First-principles data

With rVV10, we obtain for C₆H₂B₂Cl₂O₄ (P1̄) (under 4 GPa pressure) (remark: without LO-TO splitting) a maximum zone-center phonon frequency (no LO-TO splitting) of 3217 cm-1.
Calculations on MoW3S7Te (P3m1) with r2SCAN+D3(BJ) yield a conduction-band effective mass of 0.42 m₀.
With DFT (LDA), we obtain for NiAgSn₆ (P3) (remark: doubtful: it includes the strain energy of another functional's geometry) an E − E(R3̄ ordering) of 10.10 meV atom⁻¹.
With HSE06+D3, we obtain for Sb₂S₂Se (R3̄m) a lattice constant a of 3.907 Å, a cell parameter along the c axis of 28.75 Å, a mass per unit volume of 5.067 g/cm3 and a nearest-neighbor distance averaged over all atoms of 2.712 Å.
With DFT-r2SCAN, we obtain for La₇YO₁₂ (Pm) (biaxially strained by +1.6% in the (001) plane) a calculated VBM–CBM gap of 2.88 eV.
Calculations on SrZnAsH (R3̄m) (lattice fixed to that of CaZnAsH) with DFT-r2SCAN yield a conduction-band effective mass of 0.34 m₀.
With DFT-r2SCAN, we obtain for Cs₂TlCl₅ (I4mm) (ε_[110] = -0.75%, uniaxial) a V/N of 36.9 A^3/atom. In experiments on unstrained Cs2TlCl5 (Pnma), the volume is 32.49 Å³/atom (diffraction).
With DFT-HSE06, we obtain for Mo4NiGaS8 (F-43m) (on the lattice of Cr4NiGaS8) a N(E) within ~0.4 eV of E_F of 0.393 states/eV per atom.
Calculations on a 2D form of CdGe₅O₆ with r2SCAN+rVV10 (remark: doubtful) yield a valence band maximum below the vacuum level of 5.02 eV.
Calculations on CsCl-type neptunium monoselenide with MACE-MPA-0 (machine-learned potential) yield a formation enthalpy of -0.91 eV/atom.
With DFT-PBEsol, we obtain for PuGe₂ (P6/mmm) (remark: not the ground state) a N(E) within ~0.2 eV of E_F of 2.436 states/eV per atom, a ⟨v_F⟩ of 1.165 10⁵ m/s, a spin polarization P close to the Fermi level of 79.36 %, a modulus of rigidity (Hill average) of 24.84 GPa, a Hill-averaged Young's modulus of 67.23 GPa and an elastic stiffness c11 of 122.8 GPa.
With DFT-r2SCAN, we obtain for Sn2GeSi5 (Amm2) a direction-averaged hole mass m_h (harmonic mean) of 0.146 m₀.
Calculations on BaIrGeO₆ (P312) (biaxially strained by +2% in the (0001) plane) with DFT-r2SCAN yield a lattice constant a of 5.230 Å, a cell parameter along the c axis of 5.686 Å, a mass per unit volume of 6.141 g/cm3, a nearest-neighbor distance averaged over all atoms of 2.013 Å, a minimum distance from Ba to its nearest neighbors of 2.692 Å and a d_max from Ba to its first coordination shell of 2.692 Å.
With optB86b-vdW, we obtain for Nb₂Co₃Al (P4/mmm) a N(E) within ~0.2 eV of E_F of 0.886 states/eV per atom.
Calculations on USn₃ (P4/mmm) (biaxially strained by +4.5% in the (110) plane, cell otherwise fixed) with DFT-r2SCAN yield a net spin moment of 0.00 Bohr magnetons per atom.
Calculations on Sc2CoGa (P4/mmm) with DFT (LDA) yield a minimum optical phonon frequency ω_min at the Γ point (imaginary modes negative) of 130.9 cm-1.